* ScGe2SbTe5 (space group P3m1), at 2 GPa: HSE (remark: doubtful: the step to a band edge, which was taken from another method's bands, may not hold here) computed band gap 0.5 eV
* Hf2TiSnS8, 2D sheet, +1.6% in-plane biaxial strain: GGA-PBEsol mean distance to the nearest neighbour 2.484 Å, height between the outermost atoms 3.175 Å, shortest distance from Ti to its first shell of neighbours 2.416 Å, longest distance from Ti to its first shell of neighbours 2.460 Å
* Ba2TiPbO6 (space group Fm-3m), -3.6% equibiaxial strain in (001): GGA-PBEsol density 7.741 g/cm³, mean distance to the nearest neighbour 2.123 Å, shortest distance from O to its first shell of neighbours 1.897 Å, longest distance from O to its first shell of neighbours 2.223 Å, strain normal to the (001) plane 2.675 %
* Al2Se2Te (space group R-3m): PBE+D3(BJ) density of states within about 0.2 eV of the Fermi level 0.176 states/eV per atom
* CaF2 (space group Fm-3m), +1% uniaxial strain along [001]: GGA-PBEsol computed smallest direct gap 7.402 eV [observed: unstrained CaF2 (Fm-3m): smallest direct gap 12.1 eV (far-UV reflectance)]
* ScInN2 (space group R-3m), +2% biaxial strain in the (0001) plane: GGA-PBE strain normal to the (0001) plane -1.037 %
* TiGeC2 (space group P6_3mc), -0.8% equibiaxial strain in (0001): DFT-LDA strain normal to the (0001) plane 0.446 %
* Al5P2As2Sb (space group I-4m2): GGA-PBEsol computed band gap 0.9 eV
* NbAs (space group I41md): rev-vdW-DF2 lowest optical phonon at the zone centre (negative if imaginary) 144.4 cm⁻¹
* MgHfZr2 (space group Pmm2): PET-MAD-S 1.6 (machine-learned potential) bulk modulus 70 GPa
* CsRb3Se6 (space group Cm): GGA-PBEsol hole mass (harmonic mean over directions) 1.478 m_e
* wurtzite CdTe (space group P6_3mc), initial space group Cmc21: r²SCAN volume 35 Å³ per atom [observed: CdTe (F-43m): volume 34.01 Å³/atom (diffraction)]
* La2Pd2ZnSn (space group Pc): PET-OMAD-S (machine-learned potential) lowest optical phonon at the zone centre (negative if imaginary) 47.41 cm⁻¹
* Y4Sc2InGaN8 (space group Pm): HSE computed smallest direct gap 1.816 eV
* Cd8S2Se3Te3 (space group Pm): GGA-PBE energy of formation -0.5 eV per atom
* MgO (space group Fm-3m), under 4.5 GPa pressure: TPSS hole mass (harmonic mean over directions) 0.880 m_e
* chalcopyrite CuGaSe2 (space group I-42d), -1.6% equibiaxial strain in (001): DFT-LDA energy relative to the unstrained cell 3.181 meV/atom, mean in-plane stress, positive in tension -1.536 GPa
* Ga4Se3S (space group P3m1): DFT-LDA volume 23 Å³ per atom
* Hf3ZrSe8 (space group P2/m): PET-MAD-S 1.6+D3(BJ) (machine-learned potential) volume 25 Å³ per atom
* Cd4SeTe3 (space group R3m): GGA-PBEsol lattice constant a 4.524 Å, lattice constant c 44.25 Å, density 5.790 g/cm³, mean distance to the nearest neighbour 2.744 Å, shortest distance from Cd to its first shell of neighbours 2.639 Å, longest distance from Cd to its first shell of neighbours 2.816 Å
* Y2ScGaO6 (space group R3): MACE-MPA-0 (machine-learned potential) elastic constant C44 59.86 GPa, Poisson's ratio (Hill average) 0.323, longitudinal speed of sound in a polycrystal 6.920 km/s, transverse speed of sound in a polycrystal 3.536 km/s, elastic Debye temperature 502.1 K
* B2 AuZn (space group Pm-3m), -2.4% equibiaxial strain in (001): GGA-PBEsol density of states within about 0.2 eV of the Fermi level 0.233 states/eV per atom, mean Fermi velocity 15.20 10⁵ m/s, mean in-plane stress, positive in tension -0.860 GPa
* MoSeTe (space group P6_3mc): PBE+D3(BJ) volume 22 Å³ per atom
* LiSi2N3 (space group Cmc2_1), [100]–[001] shear strain: +1.12%: HSE06@PBE computed band gap 6.5 eV [observed: unstrained LiSi2N3 (Cmc21): band gap 6.4 eV (powder)]